Calculations on Co3 Cu1 Sn4 (P3m1, #156) with MS-B86bl yield an average DOS within approximately ±0.2 eV of the Fermi level of 0.690 states/eV per atom, a spin polarization near the Fermi level of -29.49 % and a maximum local spin moment of 1.965 μB.
Calculations on LiO2 (Pa-3) (at 10 GPa) with LDA yield a volume of 8 Å³ per atom. In the lab, LiO2 (Fm-3m) at ambient pressure shows a volume of 8.59 Å³/atom (diffraction).
Calculations on Cl2 F1 Sn1 (I4/mmm, #139) with GW (G₀W₀@HSE06) yield a calculated lowest direct band-gap energy E<sub>dir</sub> of 4.593 eV.
With HSE06, we obtain for TaPd8 (I4/mmm) a calculated band gap E<sub>g</sub> of 0.0 eV.
Calculations on Cu5 Ir1 (P4/mmm, #123) with PET-OMAD-S (machine-learned potential) yield a formation enthalpy of 0.1 eV atom⁻¹.
Calculations on Pb2HgSnTe4 (R3m) with PBEsol yield a volume of 31 Å³ per atom.
Calculations on Ag2 Au1 Co1 In2 (P-4m2, #115) with r2SCAN yield an average DOS within approximately ±0.2 eV of the Fermi level of 0.371 states/eV per atom.
With mBEEF, we obtain for La2 Mg1 Nb1 O6 (R-3, #148) (remark: doubtful: a missing or small moment may come from starting with too little spin, or none) an average DOS within approximately ±0.2 eV of the Fermi level of 0.446 states/eV per atom.
With N12-SX, we obtain for a two-dimensional (2D) nanosheet of F1 I1 Pb1 (ΔL/L<sub>0</sub> = +2% along the in-plane direction orthogonal to a shortest lattice vector, other dimensions clamped) a calculated band gap E<sub>g</sub> of 3.2 eV.
Calculations on ordered Hg<sub>0.4</sub>Cd<sub>0.6</sub>S<sub>0.8</sub>Te<sub>0.2</sub> (R3m, #160) ((10-10)-plane biaxial strain: +2.25%, cell clamped out of plane) with Stillinger-Weber (force field) yield an energy difference ΔE with respect to the unstrained lattice of 11.06 meV per atom and an avg. in-plane stress (+ = tension) of 2.851 GPa.
Calculations on Ag2 S1 Se3 Si1 Zn1 (Cm, #8) (+1.2% equibiaxial strain in (001)) with PET-OMAD-S (machine-learned potential) yield an energy difference ΔE with respect to the unstrained lattice of 1.609 meV per atom and an avg. in-plane stress (+ = tension) of 0.962 GPa.
Calculations on Cr3Si-type Nb<sub>3</sub>Pt with LDA yield a formation enthalpy of -0.4 eV atom⁻¹.
Calculations on Ca1 O8 Se2 Tl2 (R-3m, #166) (in the SrTl<sub>2</sub>Se<sub>2</sub>O<sub>8</sub> lattice) with HSE06 yield a calculated band gap E<sub>g</sub> of 5.5 eV.
Calculations on Ag5 Cu1 Sn2 (Pm, #6) (-1% strain applied along the [001] axis) with LDA yield an average DOS within approximately ±0.2 eV of the Fermi level of 0.273 states/eV per atom.
Calculations on C<sub>18</sub>H<sub>12</sub>N<sub>4</sub> (P-1, #2) with HSE06+D3 yield a calculated band gap E<sub>g</sub> of 2.3 eV.
With HSE06, we obtain for ordered In<sub>0.2</sub>Ga<sub>0.8</sub>P<sub>0.2</sub>As<sub>0.8</sub> (R3m, #160) a volume of 23 Å³ per atom.
With r2SCAN, we obtain for Ba2 Cl1 K1 O6 (R-3m, #166) a median of the energy distribution of optical transitions of 10.01 eV.
With HSE06, we obtain for Cu1 Sr1 (I4/mmm, #139) a formation enthalpy of 0.0 eV atom⁻¹.
Calculations on Ge1 Sc2 Te4 (I-4, #82) with r2SCAN yield a calculated band gap E<sub>g</sub> of 0.6 eV.
Calculations on Pt2CoNiGe2 (P-4m2) with PBEsol+SOC yield an average DOS within approximately ±0.2 eV of the Fermi level of 0.461 states/eV per atom.
Calculations on MgCd2HgS4 (I-42m) (+1.6% uniaxial strain along [100]) with MACE-MPA-0 (machine-learned potential) yield an energy difference ΔE with respect to the unstrained lattice of 0.451 meV per atom and a stress along the uniaxial loading direction (positive for tension) of 0.365 GPa.
With CHGNet 0.3.0 (machine-learned potential), we obtain for O5 Sc2 Sr2 (P4/mmm, #123) a volume of 15 Å³ per atom.
With PET-OMat-S (machine-learned potential), we obtain for Y4SiGeSe2 (Cmmm) a volume of 25 Å³ per atom.
With PBEsol+SOC, we obtain for FeH3 (Pm-3m) a calculated band gap E<sub>g</sub> of 0.0 eV.